First-principles data

LuCuSn (No. 186) (-1.6% biaxial strain in the (10-10) plane) was studied in r²SCAN, where its calculated band gap equals 0.00 eV. LiScF4 (lithium scandium tetrafluoride) (No. 166) was studied in SevenNet-0 (machine-learned potential), where its Hill shear modulus equals 25.26 GPa, its Young's modulus (Voigt–Reuss–Hill average) equals 66.30 GPa, its C11 equals 131.2 GPa, its C12 equals 50.81 GPa, its C13 equals 30.75 GPa and its C33 equals 72.69 GPa. Li2CaGeO4 (lithium calcium germanate) (No. 121) (-0.5% biaxial strain in the (001) plane) was studied in rigid-ion Morse (force field), where its strain energy equals 0.345 meV/atom and its avg. in-plane stress (+ = tension) equals -0.999 GPa. Cd3Hg3S5Se (No. 156) (-3% biaxial strain in the (0001) plane, other dimensions held) was studied in GGA-PBEsol, where its strain energy equals 21.28 meV/atom and its avg. in-plane stress (+ = tension) equals -4.475 GPa. Within GGA-PBEsol, K6CTe (No. 187) (remark: doubtful) is found to have a density of states within about 0.2 eV of the Fermi energy of 0.425 states/eV per atom. A 2D sheet of AsSbSeTe2 was studied in GGA-PBE, where its electron affinity χ equals 4.31 eV. Within GGA-PBE, Li13Sn5 (P-3m1) (-0.8% uniaxial strain along [1-100]) is found to have a calculated band gap of 0.00 eV. Within PET-MAD-S 1.6+D3(BJ) (machine-learned potential), BiScSeTe2 (No. 160) is found to have an enthalpy of formation of -0.97 eV/atom. Within SevenNet-0 (machine-learned potential), Sn2GeSi4 (R3m) (-0.5% biaxial strain in the (0001) plane) is found to have a strain energy of 0.306 meV/atom and an avg. in-plane stress (+ = tension) of -0.401 GPa. Within GGA-PBE, Ti2RuNiSi2 (No. 11) is found to have a density of states within about 0.4 eV of the Fermi energy of 0.710 states/eV per atom, a Hill shear modulus of 86.44 GPa and a Young's modulus (Voigt–Reuss–Hill average) of 223.7 GPa. Within GGA-PBE, Ti3SeS2 (P-6m2) (+1% uniaxial strain along [0001], other dimensions held) is found to have a mean nearest-neighbour distance of 2.514 Å, a minimum distance from S to its nearest neighbors of 2.494 Å and a longest S bond length in the first coordination shell of 2.505 Å. Within WC, FeCu (No. 166) is found to have a magnetic moment per atom of 1.22 μ_B/atom. As measured, FeCu (alloy, Fm-3m) has a saturation moment per atom of 1.162 μB (0 K, saturation magnetization). Within r²SCAN, Mg3CdZn2O6 (P3m1) is found to have a conduction-band effective mass of 0.35 m_0. CoHg5O6 (No. 156) was studied in CHGNet 0.3.0 (machine-learned potential) (remark: doubtful: it relaxed to a cell whose proportions differ from the given one's by over 8%), where its volume per atom equals 17.1 A^3/atom. Within GGA-PBEsol, MgZnO2 (No. 156) (+2% biaxial strain in the (0001) plane) is found to have a volume per atom of 12.0 A^3/atom. Within DFT-LDA, Mo2Cr2CN3 (P-3m1) (remark: doubtful: it includes the strain energy of another functional's geometry) is found to have an energy per atom referenced to the P3m1 atomic arrangement of -0.008 meV/atom.